First-principles data

When ordered ZrIn0.5Al0.5 [P4/mmm, no. 123] is calculated with r2SCAN+rVV10, the volume is 20.4 Å³/atom. When the Nb_Ta^0 defect in ordered Ta0.5Nb0.5W3 [P4/mmm, no. 123] (32-atom cell) is calculated with optB88-vdW, the density of states within about 0.4 eV of the Fermi level is 0.422 states/eV per atom. When the Ca8Sr4Ba (110) surface [C2/m, no. 12] (10.3 Å film) is calculated with r2SCAN, the density of states within about 0.2 eV of the Fermi level is 1.320 states/eV per atom. When the MnRbCs2O4 (100) surface [Imm2, no. 44] (15.7 Å film) is calculated with HSE06, the mean distance to the nearest neighbour is 2.107 Å, the distance between the film's outermost nuclei is 15.12 Å and the shortest distance between two atoms is 1.649 Å. When the Se_N defect in AgBC4N4 [P-43m, no. 215] (1 in 16) is calculated with r2SCAN+D3(BJ), the net spin moment of the cell is 1 μB and the largest spin moment on one atom is 0.408 μB. When the Zr3HfCN3 (110) surface [P4mm, no. 99] (9.1 Å film) is calculated with HSE06 (remark: doubtful: it includes the strain energy of another functional's geometry), the surface energy is 1.55 J/m2. We ran HSE06 on P substituting for N (site 1 of 2) in CaSiN2 [Pna21] (1 in 16) and found that its calculated widest gap near the Fermi level is 4.536 eV and its calculated gap between filled and empty levels is 4.536 eV. In the lab, undoped CaSiN2 (orthorhombic, Pbca) shows an optical gap of 4.16 eV (approximate value, diffuse reflection spectrum). When Co substituting for Ni (site 2 of 3) in MgHf2Ni9 [C2/m] (1 in 27) is calculated with PBEsol, the lattice constant a is 8.247 Å, the lattice constant b is 4.761 Å, the lattice constant c is 8.238 Å, the mean distance from the doped site to its 6 nearest neighbours is 2.402 Å and the change in volume per atom is 0.058 %. When a two-dimensional crystal of BaSbSe2F [P2_1/c, no. 14] (1 layer) is calculated with rVV10 (remark: doubtful), the hole mass (harmonic mean over directions) is 0.615 m_e. We ran r2SCAN on the Sr_Y defect (next to 1 Ni and 6 Pt) in NiPt2Y3 [P2_1/m, no. 11] (1 in 12) and found that its lattice constant a is 5.606 Å, its lattice constant b is 4.313 Å, its lattice constant c is 10.91 Å, its mean distance from the doped site to its 7 nearest neighbours is 3.066 Å and its change in volume per atom is 1.559 %. When a two-dimensional crystal of ordered WSe1.5Te0.5 [P2/m, no. 10] (1 layer) is calculated with LDA, the hole mass (harmonic mean over directions) is 0.510 m_e. When the O_i^0 defect in PbSr2Ge2 [Cmmm, no. 65] (30-atom cell, from the pure elements) is calculated with MACE-MPA-0 (machine-learned potential), the formation energy is -3.44 eV. When UCs2I2Br4 [I4/mmm, no. 139] is calculated with HSE06, the largest spin moment on one atom is 1.980 μB. We ran r2SCAN on the N_As defect in Ga4PAs2Sb [P-42m, no. 111] (1 in 8) and found that its lattice constant a is 5.660 Å, its lattice constant c is 5.650 Å, its mean distance from the doped site to its 4 nearest neighbours is 2.058 Å and its change in volume per atom is -3.872 %. We ran HSE06 on the V_Ru^0 defect (6-fold site) in Ru7Ta6 [R-3m, no. 166] (52-atom cell, Ta-rich) (remark: doubtful: it includes the strain energy of another functional's geometry) and found that its formation energy is 1.51 eV. When the V_Ta^0 defect in MnTa2 [I4/mmm, no. 139] (27-atom cell, Ta-rich) is calculated with r2SCAN, the formation energy is 4.55 eV. We ran r2SCAN on SrPO3F [P2_1/c, no. 14] and found that its lattice constant a is 6.707 Å, its lattice constant b is 7.117 Å, its lattice constant c is 8.724 Å and its β of the conventional cell is 128.3 °. As measured, it has a = 6.717, b = 7.118, c = 8.67 Å (293 K, powder X-ray diffraction, on the paper's own axes). We ran r2SCAN on the Au4Ca5Ge (110) surface [P4/mmm, no. 123] (10.0 Å film) and found that its mean distance to the nearest neighbour is 3.007 Å, its distance between the film's outermost nuclei is 7.848 Å and its shortest distance between two atoms is 2.958 Å. We ran MACE-MPA-0 (machine-learned potential) on a neutral W-on-S antisite (site 5 of 7) in W3MoS7Se [Pm] (24-atom cell, from the pure elements) (remark: doubtful: it includes the strain energy of another functional's geometry) and found that its formation energy is 5.58 eV. We ran mTASK on the Si_Sn^0 defect in ordered Sn0.1Si0.9 [I-4, no. 82] (40-atom cell) and found that its calculated widest gap near the Fermi level is 1.333 eV and its calculated gap between filled and empty levels is 1.333 eV. We ran SevenNet-0+D3(BJ) (machine-learned potential) on Ti2TeSe6 [C2/m, no. 12] and found that its bulk modulus is 33 GPa. We ran MS-B86bl on the (010) surface of Y2ScAu [Imm2] (10.2 Å film) and found that its work function is 3.15 eV. We ran LDA on Bi3ScSe4TeS [Cm, no. 8] (remark: doubtful: it includes the strain energy of another functional's geometry) and found that its formation energy is -0.62 eV/atom. We ran PBEsol on the (11-20) surface of Pt2Ni3Sn4 [P3m1] (6.2 Å film) and found that its density of states within about 0.2 eV of the Fermi level is 0.561 states/eV per atom.